With HSE06, we obtain for zinc gallate (ZnGa$_{2}$O$_{4}$) (Imma) a lattice constant a of 5.818 Å, a lattice constant b of 5.936 Å, a lattice constant c of 8.332 Å, a density of 6.205 g/cm³, a mean distance to the nearest neighbour of 1.913 Å and a mean distance from Zn to its 6 nearest neighbours of 2.077 Å. In experiments on ZnGa2O4 (spinel, Fd-3m), the density is 6.17 g/cm³ (single crystal).

Calculations on PbAlO$_{3}$ (P$\bar{3}$1m) (+0.5% uniaxial strain along [11-20]) with HSE06 yield a lattice constant a of 5.042 Å, a lattice constant c of 6.671 Å, a density of 6.360 g/cm³, a mean distance to the nearest neighbour of 1.931 Å, a shortest distance from Pb to its first shell of neighbours of 2.066 Å and a longest distance from Pb to its first shell of neighbours of 2.067 Å.

Calculations on AlAgMg (Imma) with r2SCAN yield a lattice constant a of 5.500 Å, a lattice constant b of 5.325 Å, a lattice constant c of 7.396 Å, a density of 4.880 g/cm³, a mean distance to the nearest neighbour of 2.800 Å and a mean distance from Ag to its 12 nearest neighbours of 2.907 Å.

Calculations on SnNi$_{4}$Zr (F$\bar{4}$3m) with r2SCAN yield a lattice constant a of 6.866 Å, a density of 9.124 g/cm³ and a mean distance to the nearest neighbour of 2.564 Å.

With r2SCAN+rVV10, we obtain for Mo$_{2}$TiWTe$_{8}$ (Pmm2) a lattice constant a of 3.574 Å, a lattice constant b of 14.04 Å, a lattice constant c of 6.233 Å, a density of 7.671 g/cm³ and a mean distance to the nearest neighbour of 2.729 Å.

With r2SCAN, we obtain for Ru$_{2}$MoNb$_{3}$ (Cmmm) a lattice constant a of 4.484 Å, a lattice constant b of 13.48 Å, a lattice constant c of 3.183 Å, a density of 9.955 g/cm³, a mean distance to the nearest neighbour of 2.737 Å and a shortest distance from Nb to its first shell of neighbours of 2.723 Å.

With r2SCAN, we obtain for ordered In$_{0.25}$Ga$_{0.75}$P$_{0.75}$Sb$_{0.25}$ (R3m) a lattice constant a of 4.026 Å, a lattice constant c of 40.28 Å, a density of 4.745 g/cm³ and a mean distance to the nearest neighbour of 2.439 Å.

With r2SCAN, we obtain for CaZrIr2 (P4/mmm) a lattice constant a of 3.240 Å, a lattice constant c of 7.168 Å, a density of 11.38 g/cm³, a mean distance to the nearest neighbour of 2.844 Å, a shortest distance from Ca to its first shell of neighbours of 3.055 Å and a longest distance from Ca to its first shell of neighbours of 3.584 Å.

Calculations on CZTS (Cu$_{2}$ZnSnS$_{4}$) (I$\bar{4}$2m) with r2SCAN yield a lattice constant a of 5.404 Å, a lattice constant c of 10.85 Å, a density of 4.604 g/cm³, a mean distance to the nearest neighbour of 2.320 Å and a mean distance from S to its 4 nearest neighbours of 2.345 Å. As measured, it has a = 5.433, c = 10.837 Å (powder X-ray diffraction) and a density of 4.54 g/cm³ (kesterite, powder, measured density, not X-ray, direct density measurement).

Calculations on Sn$_{2}$PdMgSr (F222) with r2SCAN yield a lattice constant a of 6.440 Å, a lattice constant b of 6.441 Å, a lattice constant c of 12.07 Å, a density of 6.045 g/cm³, a mean distance to the nearest neighbour of 2.927 Å and a mean distance from Sn to its 5 nearest neighbours of 2.793 Å.

Calculations on FrKF2 (R-3m) (-2.4% biaxial strain in the (0001) plane) with r2SCAN yield a lattice constant a of 3.959 Å, a lattice constant c of 20.48 Å, a density of 5.378 g/cm³, a mean distance to the nearest neighbour of 2.785 Å, a shortest distance from Fr to its first shell of neighbours of 3.009 Å and a longest distance from Fr to its first shell of neighbours of 3.009 Å.

With r2SCAN, we obtain for Mo$_{2}$TiSi$_{2}$C$_{5}$ (R3m) (+2% biaxial strain in the (0001) plane) a lattice constant a of 3.232 Å, a lattice constant c of 40.14 Å, a density of 4.885 g/cm³, a mean distance to the nearest neighbour of 1.951 Å, a shortest distance from Ti to its first shell of neighbours of 1.990 Å and a longest distance from Ti to its first shell of neighbours of 2.108 Å.

Calculations on Pt$_{3}$HfS$_{3}$Se$_{5}$ (Pm) with r2SCAN+D3(BJ) yield a lattice constant a of 6.227 Å, a lattice constant b of 3.658 Å, a lattice constant c of 11.45 Å, a density of 7.988 g/cm³, a mean distance to the nearest neighbour of 2.459 Å and a β of the conventional cell of 91.11 °.

Calculations on Ta$_{2}$CN (P3m1) (-1% biaxial strain in the (0001) plane) with r2SCAN yield a lattice constant a of 3.219 Å, a lattice constant c of 5.941 Å, a density of 12.09 g/cm³, a mean distance to the nearest neighbour of 2.036 Å, a shortest distance from N to its first shell of neighbours of 2.032 Å and a longest distance from N to its first shell of neighbours of 2.094 Å.

With PBEsol, we obtain for HfZr4Zn3 (P4/mmm) a lattice constant a of 3.136 Å, a lattice constant c of 15.41 Å, a density of 8.105 g/cm³ and a mean distance to the nearest neighbour of 2.907 Å.

Calculations on In$_{5}$NP$_{4}$ (R3m) (-1.5% uniaxial strain along [0001]) with r2SCAN yield a lattice constant a of 4.071 Å, a lattice constant c of 49.02 Å, a density of 5.040 g/cm³, a mean distance to the nearest neighbour of 2.432 Å, a shortest distance from In to its first shell of neighbours of 2.160 Å and a longest distance from In to its first shell of neighbours of 2.535 Å.